Simulation summary

We ran r²SCAN on niobium monophosphide(001) surface [I41md, #109] and found that its E_surf is 2.40 J m⁻².

When YCo2Si2(105) surface [I4/mmm, #139] (spin polarization neglected) is calculated with r²SCAN, the E_surf is 2.01 J m⁻².

When hexagonal FeInO3 [P63/mmc] is calculated with r2SCAN+rVV10, the calculated density is 6.24 g/cm3, the energy above the convex hull of competing phases is 16 meV atom⁻¹ and the cohesion energy is 5.03 eV per atom.

When BaNi2Al5 [Immm, #71] is calculated with r²SCAN, the formation energy per atom is -0.48 eV per atom.

We ran r2SCAN+rVV10 on In3Te2Se2 [R-3m, #166] and found that its theoretical Eg is 0.00 eV.

We ran r²SCAN on Bi16SiO19(SO3)7(1-10) surface [P1, #1] and found that its E_surf is 0.46 J m⁻².

When Ge5Te6 [C2, #5] is calculated with r²SCAN, the theoretical Eg is 0.12 eV.

We ran r²SCAN on Ba2Cu2Ga(0001) surface [R-3m, #166] (remark: on (0001), with the saddle 0.05 eV below the gas) and found that its ΔE‡_diss from H2(g) (r²SCAN) is 0 eV.

We ran r²SCAN on LaCo3Ga2(20-21) surface [P6/mmm, #191] and found that its O adsorption energy (r2SCAN) is -1.581 eV.

We ran r²SCAN on DyPtGa2 [Cmcm, #63] and found that its bulk elastic modulus is 120 GPa.

We ran r2SCAN+rVV10 on Mg2TeO5(110) surface [Cmcm, #63] and found that its E_surf is 0.97 J m⁻².

We ran RPBE on NaNi3O6(001) surface [C2/m, #12] (remark: relaxed again to a volume 9% larger than its try's) and found that its adsorption energy of atomic oxygen at the GGA-RPBE level is 2.948 eV, its RPBE-calculated adsorption energy E_ads for OOH is 3.83 eV and its energy of adsorption of O minus that of OOH using the Hammer–Hansen–Nørskov revised PBE (RPBE) functional is -0.88 eV.

We ran r²SCAN on Na15CuPt8H16F64 [C2, #5] and found that its calculated density is 4.50 g/cm3, its energy above the convex hull of competing phases is 12 meV atom⁻¹ and its cohesion energy is 3.60 eV per atom.

We ran HSE06+D3 on Cu3NbSe2S2 [Cmm2, #35] and found that its total magnetic moment per atom is 0.00 μ_B/atom.

When HgAsI [P21/m, #11] is calculated with rev-vdW-DF2, the total magnetic moment per atom is 0.00 μ_B/atom.

We ran r²SCAN on Ti4NH [P-3m1, #164] and found that its total magnetic moment per atom is 0.00 μ_B/atom.

When Ni5(PO4)4(010) surface [P-1, #2] is calculated with r²SCAN, the E_surf is 0.46 J m⁻².

When Ba2Zr3MoF20 [P1] is calculated with r²SCAN, the bulk elastic modulus is 43 GPa.

We ran HSE on ZnGa2GeN4 [I-42m, #121] and found that its theoretical Eg is 2.95 eV. In experiments on ZnGa2GeN4 (alloy, P63mc), the band gap is 3.02 eV.

We ran HSE on LaPtSbO6 [P312] and found that its theoretical minimum direct band gap is 4.28 eV.

We ran HSE06+D3 on SnP2S6 [R3] and found that its theoretical Eg is 2.30 eV. When SnP2S6 (R3) is measured, the band gap is 2.3 eV (layered rhombohedral R3, single crystal, UV-Vis-NIR transmission).

When Mo2Ga2C(0001) surface [P63/mmc, #194] (sites: 1) is calculated with RPA, on RPBE's structures, the ΔE_H* (RPA) is -0.49 eV, the ΔE_N* (RPA) is -0.60 eV and the RPA adsorption energy of H relative to that of N is 0.11 eV.

We ran r²SCAN on Mn16Rh15GaSi16 [Cm, #8] and found that its G is 72 GPa and its Young's modulus E is 185 GPa.

We ran r²SCAN on RhSn8Ge15O48 [P1, #1] (remark: the magnetic order is undecided) and found that its maximum local magnetic moment is 0.47 μ_B, its saturation magnetization is 0.01 T and its energy change from FM to the most stable non-FM ordering is 0.0 meV per magnetic atom.